Computed values

Compound  Symmetry  Case  Functional  Remark  Computed bandgap energy [eV]  experiment
AgBiP2Se6  #148  isolated sheet, 3L  PBE0@PBE  doubtful: the k-mesh, or the interpolation on it, may be too coarse  2.71  bulk AgBiP2Se6 (R-3): band gap 1.4 eV (powder, 295 K, diffuse reflectance)
C54 Ge2Ti(001) surface  #70  13.2 Å thick film  PBEsol  -  0.00  bulk Ge2Ti (Fddd): band gap 0 eV (metallic, no gap)